{"formula": "TiSn2SSe5", "sg": "P3m1, no. 156", "case": "on the lattice of HfSn2SSe5", "xc": "r2SCAN+rVV10", "electron effective mass [mₑ]": 0.44}
{"formula": "Ag2Zn5Al", "sg": "I4/mmm, no. 139", "case": "started as I4/mmm", "xc": "SevenNet-0 (machine-learned potential)", "mean atomic volume [Å³ per atom]": 15.7}
{"formula": "VPdPt", "sg": "Pmmn, no. 59", "xc": "GGA-PBEsol", "density of states N(E) averaged over approximately E_F ± 0.4 eV [states/eV per atom]": 0.764, "energy relative to the Pmmm ordering [meV/atom]": 1.147}
{"formula": "In2MnZnF6", "sg": "Fm-3m", "xc": "MACE-MPA-0 (machine-learned potential)", "mean atomic volume [Å³ per atom]": 15.6}
{"formula": "Sr3Bi2Se4Te2", "sg": "R-3m", "case": "on the lattice of Sr3Bi2S4Te2", "xc": "r2SCAN+D3(BJ)", "average nearest-neighbor distance [Å]": 3.026, "avg. NN distance at the Se site (6 neighbors) [Å]": 3.049}
{"formula": "PO2", "sg": "Im-3", "xc": "DD-r2SCANH", "calculated bandgap [eV]": 6.45}
{"formula": "monoclinic KO3Cl", "xc": "GGA-PBEsol", "calculated min. direct gap [eV]": 5.436, "expt.": "band gap = 8.0 eV (reflection and photoemission yield spectra)"}
{"formula": "Sc6Ru3Ir2", "sg": "Immm", "xc": "HSE", "E_f [eV per atom]": -0.83}
{"formula": "Pb2S3", "sg": "P2_1/c, no. 14", "xc": "HSE", "calculated bandgap [eV]": 0.69}
{"formula": "TiCo2Al", "sg": "Fm-3m, no. 225", "case": "on the lattice of TiPt2Al", "xc": "LDA", "magnetization M [Bohr magnetons per atom]": 0.25, "expt.": "unstrained TiCo2Al (L2_1, Fm-3m): saturation moment per atom = 0.175 μB"}
{"formula": "Al5InP2As4", "sg": "P3m1, no. 156", "case": "-1% uniaxial strain along [1-100]", "xc": "r²SCAN", "harmonic average of the effective mass of holes over crystal directions [mₑ]": 0.319, "ΔE vs. the undeformed cell [meV/atom]": 0.838, "σ (uniaxial, tension positive) [GPa]": -1.159}
{"formula": "Pt3Se4Te2", "sg": "Cm, no. 8", "case": "at 6 GPa", "xc": "LDA", "density of states N(E) averaged over approximately E_F ± 0.2 eV [states/eV per atom]": 0.336}